DFT results

DFT (r2SCAN) run on SrNiTeO6 (P312, No. 149) finished: a-axis length = 5.012 Å, c lattice constant = 5.458 Å, volumetric mass density = 5.173 g cm⁻³, avg. NN distance r_NN = 1.951 Å
DFT (r2SCAN) run on TaIrPtNi (I-4m2, No. 119) finished: a-axis length = 3.890 Å, c lattice constant = 7.571 Å, volumetric mass density = 18.17 g cm⁻³, avg. NN distance r_NN = 2.714 Å
DFT (r2SCAN) run on MgAs2O6 (C2/m, No. 12) finished: a-axis length = 9.725 Å, lattice parameter b = 3.697 Å, c lattice constant = 6.292 Å, volumetric mass density = 4.047 g cm⁻³, cell angle beta (conventional cell) = 101.5 °
DFT (r2SCAN) run on In2Ga3Sb5 (I-4m2, No. 119) finished: a-axis length = 4.455 Å, c lattice constant = 31.56 Å, volumetric mass density = 5.554 g cm⁻³, avg. NN distance r_NN = 2.717 Å
hybrid DFT (HSE06) run on tetragonal BaWO4 finished: a-axis length = 5.655 Å, c lattice constant = 12.73 Å, volumetric mass density = 6.283 g cm⁻³, avg. NN distance r_NN = 1.940 Å, mean Ba–neighbor distance (8 nearest neighbors) = 2.782 Å; vs observed: a = 5.614, c = 12.715 Å (tetragonal), density = 6.35 g/cm³ (tetragonal)
DFT (r2SCAN) run on AgAuAl2O4 (P-6m2, No. 187), uniaxial strain ∥ [0001]: +2% finished: a-axis length = 2.879 Å, c lattice constant = 12.49 Å, volumetric mass density = 7.832 g cm⁻³, avg. NN distance r_NN = 1.980 Å, shortest Ag nearest-neighbour distance = 2.151 Å, maximum first-shell bond length around silver = 2.151 Å
DFT (r2SCAN) run on Ba2SrV2O8 (R-3m, No. 166) finished: a-axis length = 5.741 Å, c lattice constant = 21.05 Å, volumetric mass density = 4.908 g cm⁻³, avg. NN distance r_NN = 1.905 Å
DFT (r2SCAN) run on Au2AgIn2Sn (P-4m2, No. 115) finished: a-axis length = 4.644 Å, c lattice constant = 6.438 Å, volumetric mass density = 10.17 g cm⁻³, avg. NN distance r_NN = 2.824 Å
DFT (r2SCAN) run on La6P2Se3S (C2) finished: a-axis length = 7.405 Å, lattice parameter b = 12.89 Å, c lattice constant = 7.409 Å, volumetric mass density = 5.801 g cm⁻³, avg. NN distance r_NN = 2.978 Å, cell angle beta (conventional cell) = 109.5 °
DFT (r2SCAN) run on Ga3AlP3N (Pmm2, No. 25) finished: a-axis length = 3.655 Å, lattice parameter b = 7.428 Å, c lattice constant = 5.152 Å, volumetric mass density = 4.072 g cm⁻³, avg. NN distance r_NN = 2.166 Å
DFT (r2SCAN) run on Bi2SiO5 (Cmc21, No. 36), uniaxial strain ∥ [100]: -1% finished: a-axis length = 15.08 Å, lattice parameter b = 5.512 Å, c lattice constant = 5.345 Å, volumetric mass density = 7.862 g cm⁻³, avg. NN distance r_NN = 1.892 Å, shortest Si nearest-neighbour distance = 1.608 Å; vs observed: Bi2SiO5 (Cmc21): a = 15.19, c = 5.314 Å (on the paper's own axes)
r²SCAN+D3(BJ) run on Zr2TiS2Se4 (P3m1, No. 156) finished: a-axis length = 3.672 Å, c lattice constant = 18.01 Å, volumetric mass density = 4.818 g cm⁻³, avg. NN distance r_NN = 2.588 Å